Computed values

With r2SCAN meta-GGA, we obtain for SrAu₅ in P6/mmm a cell volume per atom of 21.3 Å3/atom. In experiments on it, the volume is 21.10 Å³/atom (diffraction). With RPBE, we obtain for calcite (CaCO₃) (2 GPa) a cell volume per atom of 12.8 Å3/atom. Measurements on CaCO3 (R-3c) at ambient pressure find a volume of 12.27 Å³/atom (diffraction).